Simulation summary

Calculations on Hf$_3$TiO$_8$ (space group P$\bar{1}$) with DFT (r2SCAN) yield a volume per atom of 11.1 Å³/atom.

Calculations on Ba(BrO3)2 (space group Fdd2) with r2SCANh yield a volume per atom of 18.0 Å³/atom. Experiment gives Ba(BrO3)2 (C2/c) a volume of 17.99 Å³/atom (diffraction).

Calculations on dolomite-type barium titanium borate (space group R$\bar{3}$) with hybrid DFT (HSE06) yield a computed VBM–CBM gap of 4.34 eV.

With DFT (r2SCAN), we obtain for the (11-20) surface of Mg4CdTe5 (space group R3m) an E$_{surf}$ of 0.36 J/m2.

Calculations on Sc3Co2ZnIn3 (space group P-62m) with DFT (r2SCAN) yield a volume per atom of 18.6 Å³/atom.

With isotropic Eliashberg theory in r2SCAN, we obtain for LaMgCu (space group P$\bar{6}$2m) a T$_c$ from the isotropic Eliashberg equations using r2SCAN with any SOC correction applied of 3.4 K.

Calculations on Cu2ZnSiSe2S2 (space group C2) (temperature: 300, mass of: S, mass: 79.0) with Boltzmann equation in r2SCAN, with S's mass set to 79 yield an orientation-averaged phonon thermal conductivity at 300 K from the Boltzmann transport equation using r²SCAN and a modified mass for one element of 5.47 W m⁻¹ K⁻¹, a largest principal value of the r2SCAN BTE lattice thermal conductivity tensor at 300 K with the mass of one element artificially altered of 5.62 W m⁻¹ K⁻¹, a smallest principal component of the lattice thermal conductivity tensor at 300 K from the Boltzmann transport equation with r²SCAN and a modified mass for one element of 5.29 W m⁻¹ K⁻¹, a ratio of maximum to minimum directional lattice thermal conductivity at 300 K from the Boltzmann transport equation with r2SCAN and an altered atomic mass for one element of 1.06, an orientationally averaged lattice thermal conductivity κ$_l$ at 300 K with monoisotopic elements and mass substitution on one species (Peierls–Boltzmann equation, r2SCAN) of 5.52 W m⁻¹ K⁻¹ and a mean fractional linewidth ⟨Γ/ω⟩ at T = 300 K from the phonon BTE (r2SCAN, one element assigned a different mass) of 2.15 %.

With r2SCAN+rVV10, we obtain for Pt2InSe3 (space group P-3m1) a formation energy from the elements of -0.51 eV per atom.

Calculations on the (100) surface plane of cubic antiperovskite Mg$_3$SbN with DFT (r2SCAN) yield an E$_{surf}$ of 1.03 J/m2.

With DFT (r2SCAN), we obtain for ThMn2Si2 (space group I4/mmm) a modulus of rigidity of 78 GPa and a Young's modulus (Y) of 189 GPa.

Calculations on KZnAs (space group P6$_3$/mmc) with DFT (r2SCAN) yield a modulus of rigidity of 26 GPa and a Young's modulus (Y) of 64 GPa.

Calculations on ScGaO$_3$ (space group P6$_3$cm) with DFT (r2SCAN) yield an electronic dielectric permittivity ε$_{el}$ (r2SCAN meta-GGA) of 4.16.

Calculations on LaWBO$_6$ (space group P2$_1$) with DFT (r2SCAN) yield a modulus of rigidity of 40 GPa and a Young's modulus (Y) of 106 GPa.

Calculations on MgCd$_3$Se$_4$ (space group P$\bar{4}$3m) with PBEsol, with the gap widened to HSE06's yield an electronic dielectric constant with a scissor shift to the HSE06 band gap of 5.7 and a static dielectric constant with the band gap corrected to the HSE06 value of 9.0.

Calculations on Na2CuFeO4 (space group P2/m) with r2SCAN+U yield a bulk modulus K of 126 GPa.

With r2SCAN+D3, we obtain for the (100) surface plane of α-germanium(II) sulfide an ionisation energy of 5.07 eV. As measured, GeS (orthorhombic layered, Pnma) has an ionisation energy of 5.74 eV (XPS).

Calculations on Ag$_2$P$_3$ (space group C2/m) with DFT (r2SCAN) yield an electronic dielectric permittivity ε$_{el}$ (r2SCAN meta-GGA) of 12.49.

With hybrid DFT (HSE06), we obtain for LaCuW$_2$O$_8$ (space group P$\bar{1}$) a computed VBM–CBM gap of 2.93 eV.

Calculations on SrZnPF (space group P4/nmm) with perturbation theory (r2SCAN) yield an AMSET input high-frequency relative permittivity of 6.2.

With DFT (r2SCAN), we obtain for Sn$_5$Te$_6$ (space group C2/m) a volume per atom of 33.0 Å³/atom.

With r2SCAN, for the best-conducting or the mean polarisation, we obtain for Ca$_4$Au$_5$Ge$_3$ (space group Pm) (remark: above a zero of ε1 at 1.59 eV that is too damped to count) a lowest plasmon excitation energy (polarization-averaged or polarized along the best-conducting direction) of 12.57 eV.

With hybrid DFT (HSE06), we obtain for KSrNb$_2$O$_6$F (space group Immm) a lattice thermal conductivity (LTC) along the highest-LTC direction, HSE06-BTE, 300 K of 3.93 W m⁻¹ K⁻¹.

Calculations on Sr$_2$Pt$_4$In$_3$ (space group Cmce) with DFT (r2SCAN) yield a theoretical density of 11.11 g/cm3, a decomposition energy ΔE$_d$ (compound minus competing phases) of 30 meV/atom, an atomization energy per atom of 4.53 eV per atom and a total density of states (TDOS) at E$_F$ of 0.38 per eV per atom.

Calculations on the (211) surface plane of B3 aluminium antimonide with r2SCAN+rVV10 (remark: may be polar) yield an E$_{surf}$ of 1.02 J/m2.

With hybrid DFT (HSE06), we obtain for ScTe$_5$ (space group Cmcm) a net spin moment of 0.00 μ_B/atom.

With DFT (r2SCAN), we obtain for Tb$_7$Cu$_3$Te$_{12}$ (space group P31m) a volume per atom of 31.9 Å³/atom.

With Boltzmann equation in r2SCAN, with Ca's mass set to 87.6, we obtain for CaTeO$_4$ (calcium tellurate) (space group Pbcn) (temperature: 300, mass of: Ca, mass: 87.6) a relative coherence contribution to the lattice thermal conductivity at 300 K (BTE, r2SCAN, one element's mass changed) of 4.83 %, a r2SCAN BTE 4ph share of heat-carrying phonon scattering at T = 300 K with mass substitution on one element of 3.9 %, a phonon mean free path at 50% cumulative lattice thermal conductivity at 300 K (BTE, r2SCAN, one element's mass changed) of 43.4 nm, a κ$_L$ along a at 300 K (BTE, r2SCAN, one element's mass modified) of 4.61 W m⁻¹ K⁻¹, a b-axis lattice thermal conductivity at 300 K (BTE, r2SCAN) with the atomic mass of one element changed of 3.43 W m⁻¹ K⁻¹ and a phonon thermal conductivity in the c direction at 300 K from the BTE with r2SCAN force constants and one element assigned a different mass of 6.96 W m⁻¹ K⁻¹.

With DFT (r2SCAN), we obtain for BaTa$_7$O$_9$ (space group P4/mmm) a formation energy from the elements of -2.50 eV per atom.

Calculations on Hg$_2$CdS$_3$ (space group Cc) with an optimally tuned hybrid (PBE-based) yield a tuned amount of Fock exchange in the short range of 28.5 % and a ⟨r²⟩ − ⟨r⟩² of the Wannier function used for tuning of 2.52 Å².

With r2SCAN+rVV10, we obtain for MgGeSb$_2$ (space group I$\bar{4}$2d) a phonon thermal conductivity κ$_{ph}$ in the direction where it is highest, from the Boltzmann equation with r2SCAN at 300 K of 8.11 W m⁻¹ K⁻¹.

Calculations on Ca$_2$GeV$_2$O$_8$ (space group C2/m) with r2SCAN+U (remark: the magnetic order is undecided) yield a site magnetic moment (max.) of 0.81 Bohr magnetons, a magnetization of 0.15 T and an energy advantage of parallel spin alignment over the best alternative arrangement of 0.0 meV per magnetic atom.

Calculations on Li$_2$MnSnO$_4$ (space group Pc) with hybrid DFT (HSE06) yield a computed VBM–CBM gap of 2.52 eV.